Simulation summary

Q: What does PBE give for TiP (titanium(III) phosphide) (Fm-3m)?
A: The C<sub>44</sub> is 56.78 GPa, the ν<sub>VRH</sub> is 0.248, the aggregate compressional wave velocity V<sub>P</sub> is 7.649 km s⁻¹, the polycrystalline transverse sound velocity is 4.430 km s⁻¹ and the θ<sub>D</sub>^el is 587.2 K.

Q: What does PET-MAD-S 1.6 (machine-learned potential) give for GaBP<sub>2</sub> (P3m1)?
A: The C<sub>44</sub> is 70.03 GPa, the ν<sub>VRH</sub> is 0.210, the empirical Vickers hardness estimate is 12.21 GPa, the aggregate compressional wave velocity V<sub>P</sub> is 7.649 km s⁻¹, the polycrystalline transverse sound velocity is 4.636 km s⁻¹ and the θ<sub>D</sub>^el is 608.8 K.

Q: What does PET-OMAD-S (machine-learned potential) give for SnPbS<sub>4</sub> (I-4)?
A: The C<sub>44</sub> is 13.73 GPa.

Task: estimate the r²SCAN result for B2 ruthenium monoaluminide (on the lattice of RuGa).
Answer: C<sub>44</sub> 128.8 GPa, ν<sub>VRH</sub> 0.270, aggregate compressional wave velocity V<sub>P</sub> 6.725 km s⁻¹, polycrystalline transverse sound velocity 3.773 km s⁻¹ and θ<sub>D</sub>^el 525.0 K
In experiments on unstrained RuAl (Pm-3m), the Poisson's ratio is 0.28 (polycrystal, experimental column of Table 8).

Task: estimate the SevenNet-0 (machine-learned potential) result for SrCaVO<sub>4</sub> (I4mm).
Answer: C<sub>44</sub> 54.56 GPa, ν<sub>VRH</sub> 0.362, aggregate compressional wave velocity V<sub>P</sub> 6.561 km s⁻¹, polycrystalline transverse sound velocity 3.054 km s⁻¹ and θ<sub>D</sub>^el 434.8 K

Task: estimate the PET-OMat-S+D3(BJ) (machine-learned potential) result for Cs2PdC2 (P-3m1).
Answer: C<sub>44</sub> 4.60 GPa and ν<sub>VRH</sub> 0.318

Task: estimate the PET-MAD-S 1.6 (machine-learned potential) result for Zr4WSi5 (R-3m).
Answer: C<sub>44</sub> 100.0 GPa, ν<sub>VRH</sub> 0.374, aggregate compressional wave velocity V<sub>P</sub> 5.390 km s⁻¹, polycrystalline transverse sound velocity 2.418 km s⁻¹ and θ<sub>D</sub>^el 306.7 K

Q: What does SevenNet-l3i5 (machine-learned potential) give for Ga<sub>4</sub>Al<sub>2</sub>N<sub>3</sub>P<sub>3</sub> (P3m1)?
A: The C<sub>44</sub> is 45.07 GPa, the ν<sub>VRH</sub> is 0.315, the empirical Vickers hardness estimate is 6.097 GPa, the aggregate compressional wave velocity V<sub>P</sub> is 6.042 km s⁻¹, the polycrystalline transverse sound velocity is 3.138 km s⁻¹ and the θ<sub>D</sub>^el is 416.8 K.

Task: estimate the PET-OMat-S (machine-learned potential) result for Ga3NP2 (P3m1).
Answer: C<sub>44</sub> 47.91 GPa, ν<sub>VRH</sub> 0.253, empirical Vickers hardness estimate 7.832 GPa, aggregate compressional wave velocity V<sub>P</sub> 5.935 km s⁻¹, polycrystalline transverse sound velocity 3.415 km s⁻¹ and θ<sub>D</sub>^el 432.9 K

Task: estimate the PET-MAD-S 1.6 (machine-learned potential) result for Zr3WMo2N6 (P3m1).
Answer: C<sub>44</sub> 186.9 GPa, ν<sub>VRH</sub> 0.273, aggregate compressional wave velocity V<sub>P</sub> 7.149 km s⁻¹, polycrystalline transverse sound velocity 3.998 km s⁻¹ and θ<sub>D</sub>^el 591.7 K

Task: estimate the SevenNet-l3i5 (machine-learned potential) result for GaAlPSb (R3m).
Answer: C<sub>44</sub> 25.76 GPa

Q: What does SevenNet-l3i5 (machine-learned potential) give for ZrSiC<sub>2</sub> (P6<sub>3</sub>mc)?
A: The C<sub>44</sub> is 21.98 GPa, the ν<sub>VRH</sub> is 0.359, the aggregate compressional wave velocity V<sub>P</sub> is 6.877 km s⁻¹, the polycrystalline transverse sound velocity is 3.226 km s⁻¹ and the θ<sub>D</sub>^el is 450.2 K.

Task: estimate the LDA result for B2 RhAl (Pm-3m).
Answer: C<sub>44</sub> 125.6 GPa, ν<sub>VRH</sub> 0.296, aggregate compressional wave velocity V<sub>P</sub> 6.576 km s⁻¹, polycrystalline transverse sound velocity 3.542 km s⁻¹ and θ<sub>D</sub>^el 502.4 K

Q: What does SevenNet-0 (machine-learned potential) give for HfZrNi<sub>6</sub>B (P4mm)?
A: The C<sub>44</sub> is 49.40 GPa.

Task: estimate the PET-OMAD-S (machine-learned potential) result for Ti<sub>2</sub>ZnN<sub>2</sub> (P4mm).
Answer: C<sub>44</sub> 12.26 GPa and ν<sub>VRH</sub> 0.369

Q: What does PET-OMat-S (machine-learned potential) give for Hg<sub>3</sub>S<sub>2</sub>Se (P3m1)?
A: The C<sub>44</sub> is 13.90 GPa, the ν<sub>VRH</sub> is 0.339, the aggregate compressional wave velocity V<sub>P</sub> is 3.044 km s⁻¹, the polycrystalline transverse sound velocity is 1.503 km s⁻¹ and the θ<sub>D</sub>^el is 165.0 K.

Task: estimate the MACE-MPA-0 (machine-learned potential) result for HfTa2N3 (P-3m1).
Answer: C<sub>44</sub> 102.6 GPa, ν<sub>VRH</sub> 0.402, aggregate compressional wave velocity V<sub>P</sub> 5.189 km s⁻¹, polycrystalline transverse sound velocity 2.097 km s⁻¹ and θ<sub>D</sub>^el 316.4 K

Q: What does MACE-MPA-0 (machine-learned potential) give for LaSi6 (P4/nbm)?
A: The C<sub>44</sub> is 18.83 GPa, the ν<sub>VRH</sub> is 0.377, the aggregate compressional wave velocity V<sub>P</sub> is 5.777 km s⁻¹, the polycrystalline transverse sound velocity is 2.568 km s⁻¹ and the θ<sub>D</sub>^el is 327.9 K.

Task: estimate the MACE-MPA-0 (machine-learned potential) result for Pt<sub>2</sub>Au<sub>2</sub>CdGe (P-6m2).
Answer: C<sub>44</sub> 4.10 GPa and ν<sub>VRH</sub> 0.462

Q: What does PET-OMat-S (machine-learned potential) give for LiAg<sub>6</sub>Cd (P4/mmm)?
A: The C<sub>44</sub> is 31.87 GPa.

Q: What does MACE-MPA-0 (machine-learned potential) give for Fe<sub>3</sub>Ag<sub>3</sub>Sb<sub>2</sub> (P4mm)?
A: The C<sub>44</sub> is 14.40 GPa.

Task: estimate the MACE-MPA-0 (machine-learned potential) result for Cu<sub>3</sub>PO<sub>4</sub>F<sub>3</sub> (R3).
Answer: C<sub>44</sub> 6.45 GPa, ν<sub>VRH</sub> 0.356, aggregate compressional wave velocity V<sub>P</sub> 3.657 km s⁻¹, polycrystalline transverse sound velocity 1.728 km s⁻¹ and θ<sub>D</sub>^el 232.5 K

Task: estimate the MACE-MPA-0 (machine-learned potential) result for Li<sub>3</sub>Ga<sub>3</sub>NbO<sub>8</sub> (R-3m).
Answer: C<sub>44</sub> 24.02 GPa, ν<sub>VRH</sub> 0.302, aggregate compressional wave velocity V<sub>P</sub> 5.775 km s⁻¹, polycrystalline transverse sound velocity 3.078 km s⁻¹ and θ<sub>D</sub>^el 468.9 K

Q: What does PBEsol give for In<sub>3</sub>As<sub>2</sub>Sb (P3m1)?
A: The C<sub>44</sub> is 20.98 GPa.

Task: estimate the r2SCAN+rVV10 result for Au (gold) (Fm-3m).
Answer: C<sub>44</sub> 30.13 GPa, ν<sub>VRH</sub> 0.440, aggregate compressional wave velocity V<sub>P</sub> 3.203 km s⁻¹, polycrystalline transverse sound velocity 1.048 km s⁻¹ and θ<sub>D</sub>^el 137.1 K
In the lab, it shows a C44 of 42 GPa (fcc, 298 K), a Poisson's ratio of 0.42 (fcc, as drawn), a longitudinal speed of sound of 3240 m/s (293 K, hard-drawn), a transverse speed of sound of 1.2 km/s (polycrystal, 295 K) and a Debye temperature of 165 K (fcc, 0 K, calorimetric).

Task: estimate the GFN1-xTB (tight binding) result for CdBi4Te7 (P-3m1).
Answer: C<sub>44</sub> 30.48 GPa

Task: estimate the PBE result for hexagonal-diamond germanium.
Answer: C<sub>44</sub> 36.34 GPa

Q: What does GFN1-xTB (tight binding) give for GeSi<sub>2</sub> (P3m1)?
A: The C<sub>44</sub> is 37.43 GPa.

Q: What does MACE-MPA-0 (machine-learned potential) give for Na<sub>3</sub>Bi<sub>2</sub>PS<sub>6</sub> (P-3m1)?
A: The C<sub>44</sub> is 26.55 GPa, the ν<sub>VRH</sub> is 0.238, the aggregate compressional wave velocity V<sub>P</sub> is 4.178 km s⁻¹, the polycrystalline transverse sound velocity is 2.450 km s⁻¹ and the θ<sub>D</sub>^el is 285.6 K.

Task: estimate the GFN1-xTB (tight binding) result for Ga2AlAs3 (I-4m2).
Answer: C<sub>44</sub> 37.09 GPa, ν<sub>VRH</sub> 0.291, empirical Vickers hardness estimate 4.335 GPa, aggregate compressional wave velocity V<sub>P</sub> 4.571 km s⁻¹, polycrystalline transverse sound velocity 2.481 km s⁻¹ and θ<sub>D</sub>^el 288.9 K

Q: What does PBE give for HfAs (Fm-3m)?
A: The C<sub>44</sub> is 30.65 GPa, the ν<sub>VRH</sub> is 0.297, the aggregate compressional wave velocity V<sub>P</sub> is 4.416 km s⁻¹, the polycrystalline transverse sound velocity is 2.373 km s⁻¹ and the θ<sub>D</sub>^el is 291.2 K.

Q: What does PET-OMat-S (machine-learned potential) give for Zr4AlN3 (P63/mmc)?
A: The C<sub>44</sub> is 116.3 GPa.